First-principles data

[r²SCAN] Heusler Ni2TiGa [Fm-3m]: heat of formation = -0.56 eV per atom [observed: formation enthalpy = -170 kJ/mol (give or take 0.023, by high-temperature direct reaction calorimetry)]
[r²SCAN] magnesium hafnium nitride MgHfN2 [I4_1/amd], (100) surface plane: ionisation energy = 4.14 eV